Calculated properties

When LaSiNbO6 (space group P-31c, #163) is calculated with SevenNet-l3i5 (machine-learned potential), the volume is 13 Å³/atom.
When zirconium pentatelluride (ZrTe5) (space group Cmcm, #63) is calculated with rev-vdW-DF2, the volume is 33 Å³/atom.
When silver orthoarsenate (Ag3AsO4) (space group R3c, #161) (+1% uniaxial strain along [11-20]) is calculated with r2SCAN, the volume is 15 Å³/atom. Measurements on unstrained Ag3AsO4 (P-43n) find a volume of 14.31 Å³/atom (diffraction).
We ran vdW-DF3-opt2 on Cd3AsCl3 (space group Pm, #6) and found that its volume is 30 Å³/atom. Experiment gives Cd3AsCl3 (Pnma) a volume of 26.93 Å³/atom (diffraction).
When AgS2TaO7 (space group Cmcm) (-0.8% biaxial strain in the (100) plane) is calculated with rev-vdW-DF2, the volume is 14 Å³/atom.
When Sr2SiPtO6 (space group I4/m, #87) is calculated with SevenNet-l3i5+D3(BJ) (machine-learned potential), the volume is 11 Å³/atom.
When SrMgSCl2 (space group P2/m) is calculated with rev-vdW-DF2, the volume is 25 Å³/atom.
When In3Al2N2As3 (space group Imm2, #44) is calculated with r2SCAN, the volume is 20 Å³/atom.
When C13H12N2O2 (space group P-1, #2) (+0.8% biaxial strain in the (001) plane) is calculated with r²SCAN+D4, the volume is 9 Å³/atom. Experimentally, unstrained C13H12N2O2 (P-1) has a volume of 10.06 Å³/atom (298 K, diffraction).
We ran r²SCAN+D3(BJ) on C9H5N (space group P-1, #2) (at 1 GPa) and found that its volume is 10 Å³/atom. Experiment gives C9H5N (P-1) at ambient pressure a volume of 11.28 Å³/atom (120 K, diffraction).
We ran PBEsol on Sr2AgSn (space group P2_1/m, #11) and found that its volume is 32 Å³/atom.
When VPt3Se4Te4 (space group P3m1, #156) (no spin) is calculated with r²SCAN+D3(BJ), the volume is 23 Å³/atom.